First-principles data

SCAN predicts that PbCl2-type ThS2 (Pnma) has a formation energy from the elements of -2.28 eV per atom. In experiments on ThS2 (Pnma), the formation enthalpy is -626.3 kJ/mol, or -2.164 eV/atom (298 K).
hybrid DFT (HSE06) gives δ-AuSn a unit cell dimension a of 4.385 Å and a unit-cell edge length c of 5.551 Å. Measurements on it find a = 4.31, c = 5.51 Å (NiAs type).
RPBE predicts that Ni (Fm-3m) has a net magnetic moment μ of 0.66 Bohr magnetons per atom. Experimentally, it has a saturation moment per atom of 0.61 μB (fcc, 298 K).
MACE-MPA-0 (a learned potential that was trained on PBE), at its own relaxed structure and not DFT's predicts that antifluorite Na2S (Fm-3m, cubic) has a V/N of 23.7 Å3/atom. In the lab, it shows a volume of 23.39 Å³/atom (diffraction).